Task: estimate the r2SCAN+D3(BJ)-ATM result for a (100) slab of copper hafnium sulfide Cu₂HfS₃ in P2₁/m, #11 (d_slab = 18.1 Å).
Answer: calculated smallest direct gap 0.690 eV

Task: estimate the SCAN result for a (110) slab of Sr-Ca-Sn compound SrCaSn in F4̄3m, #216 (d_slab = 10.9 Å).
Answer: calculated smallest direct gap 0.810 eV

Task: estimate the HSE06 result for a (100) slab of SnGe₄C in I4̄m2, #119 (3.8 Å layer with hydrogen surface passivation).
Answer: calculated smallest direct gap 0.755 eV

Task: estimate the PBEsol result for zinc molybdate in P2/c, #13.
Answer: calculated smallest direct gap 2.186 eV
Experiment gives it a band gap of 3.22 eV (wolframite).

Task: estimate the HSE06 result for the (110) surface of BaSr3S4 in P4/mmm (6.1 Å film).
Answer: calculated smallest direct gap 3.510 eV

Q: What does HSE06@PBE give for Sn2SSe in Pmc21?
A: The calculated smallest direct gap is 1.377 eV.

Task: estimate the HSE06 result for Al₅P₂As₂Sb in R3m, #160.
Answer: calculated smallest direct gap 1.462 eV and hole mass (harmonic mean over directions) 0.288 m_e

Q: What does HSE06 give for a (110) slab of PbCO₂Cl in C2/m, #12 (d_slab = 8.3 Å)?
A: The calculated smallest direct gap is 4.768 eV.

Q: What does WC give for a (100) slab of sodium magnesium aluminum sulfide NaMg₂AlS₄ in I4̄2m, #121 (d_slab = 12.0 Å)?
A: The calculated smallest direct gap is 2.169 eV.

Q: What does HSE06 give for cuprous oxide in P4₃2₁2, #96?
A: The calculated smallest direct gap is 1.162 eV.
Experimentally, Cu2O (Pn-3m) has a band gap of 2.0 eV (0 K).

Task: estimate the HISS result for the (100) surface of ScCuOS in P4/nmm (7.2 Å film) (remark: doubtful: the cells may differ in a second way, such as a distortion that only some of them made, so their differences needn't come from the stated change).
Answer: calculated smallest direct gap 2.987 eV

Q: What does HSE06 give for potassium tin tribromide in Cmcm, #63?
A: The calculated smallest direct gap is 2.868 eV and the hole mass (harmonic mean over directions) is 0.531 m_e.

Q: What does HSE06 give for a (101̄0) slab of strontium zinc oxide in P3₁21, #152 (d_slab = 16.3 Å)?
A: The calculated smallest direct gap is 3.519 eV.
In experiments on SrZnO2 (Pnma), the band gap is 3.95 eV (nanostructure, optical absorption edge).

Q: What does HISS give for a (010) slab of rubidium triiodide in Pnma, #62 (d_slab = 13.1 Å)?
A: The calculated smallest direct gap is 3.180 eV.

Q: What does PBEsol+U give for a (001) slab of scheelite-type scandium vanadate (d_slab = 7.9 Å)?
A: The calculated smallest direct gap is 2.638 eV.
In the lab, bulk ScVO4 (I41/amd) shows an optical gap of 3.49 eV (77 K, lowest band of the luminescence excitation spectrum).

Task: estimate the HSE06+D3 result for In₂SeS in P6₃mc, #186.
Answer: calculated smallest direct gap 1.513 eV and hole mass (harmonic mean over directions) 0.360 m_e